{"formula": "Sr3PbS4", "sg": "Pm-3m, #221", "xc": "PET-OMAD-S (machine-learned potential)", "V/N [Å³/atom]": 26.4}
{"formula": "Ta2NbCN2", "sg": "Pm, #6", "xc": "HISS", "V/N [Å³/atom]": 11.4}
{"formula": "Sn4Se3Te", "sg": "R-3m, #166", "xc": "PBEsol", "V/N [Å³/atom]": 27.4}
{"formula": "Ga4Sb3P", "sg": "P-43m, #215", "case": "ε_[111] = -3%, uniaxial", "xc": "PBEsol", "V/N [Å³/atom]": 25.8}
{"formula": "Y2H2SeS3", "sg": "Pm", "case": "+0.75% uniaxial strain along [010]", "xc": "PET-OMat-S+D3(BJ) (machine-learned potential)", "V/N [Å³/atom]": 21.5}
{"formula": "cubic spinel ZnGa2O4", "case": "ε_[111] = -0.5%, uniaxial", "xc": "PBEsol", "V/N [Å³/atom]": 10.3}
{"formula": "Ni3Ge", "sg": "P6_3/mmc, #194", "xc": "r²SCAN", "V/N [Å³/atom]": 11.0}
{"formula": "AgCuSi", "sg": "P-6m2, #187", "xc": "r²SCAN-L", "V/N [Å³/atom]": 15.0}
{"formula": "CaIr2SiGe", "sg": "I4mm, #107", "case": "(100) in-plane biaxial strain of -1%", "xc": "LDA", "V/N [Å³/atom]": 16.5}
{"formula": "POF", "sg": "P2_1, #4", "xc": "rVV10", "V/N [Å³/atom]": 15.9}
{"formula": "α-TiPt", "xc": "rMS-RPBEl", "V/N [Å³/atom]": 15.4, "measured": "TiPt (Pm-3m): volume = 16.26 Å³/atom (diffraction)"}
{"formula": "PbGeO4", "sg": "P-421m", "xc": "r²SCAN", "V/N [Å³/atom]": 11.5}
{"formula": "InNbO4", "sg": "Pnc2, #30", "case": "(001) in-plane biaxial strain of -1.2%", "xc": "PET-OMat-S (machine-learned potential)", "V/N [Å³/atom]": 12.6, "measured": "unstrained InNbO4 (P2/c): volume = 11.96 Å³/atom (diffraction)"}
{"formula": "BaCu2Al", "sg": "P6_3/mmc, #194", "xc": "r²SCAN+D3(BJ)-ATM", "V/N [Å³/atom]": 22.6}
{"formula": "L12 TaCo3", "sg": "Pm-3m", "case": "+0.75% biaxial strain in the (001) plane", "xc": "EAM (force field)", "V/N [Å³/atom]": 12.4, "measured": "unstrained TaCo3 (Pm-3m): volume = 12.36 Å³/atom (diffraction)"}
{"formula": "FeMnO3", "sg": "R-3, #148", "xc": "SevenNet-l3i5 (machine-learned potential)", "V/N [Å³/atom]": 10.8}
{"formula": "Zr2GaN", "sg": "R-3m", "xc": "SevenNet-0 (machine-learned potential)", "V/N [Å³/atom]": 16.5}
{"formula": "pyrite-type SiO2", "xc": "LAK", "V/N [Å³/atom]": 7.4, "measured": "SiO2 (P3221): volume = 12.56 Å³/atom (298 K, diffraction)"}
{"formula": "Zr2Sn", "sg": "P6_3/mmc, #194", "xc": "PET-OMat-S (machine-learned potential)", "V/N [Å³/atom]": 22.3}
{"formula": "Mg3V2O8", "sg": "Cmce, #64", "xc": "PBEsol", "V/N [Å³/atom]": 11.0}
{"formula": "Hg6S5Se", "sg": "C2/m, #12", "xc": "PBEsol", "V/N [Å³/atom]": 20.7}
{"formula": "SnGeSeTe", "sg": "P21/m", "xc": "LDA", "V/N [Å³/atom]": 26.4}
{"formula": "delta-Al3Ni2", "case": "ε_[11-20] = -3%, uniaxial", "xc": "r²SCAN", "V/N [Å³/atom]": 13.3}
{"formula": "SnZrSi2O7", "sg": "C2", "xc": "MS-PBEl", "V/N [Å³/atom]": 13.1}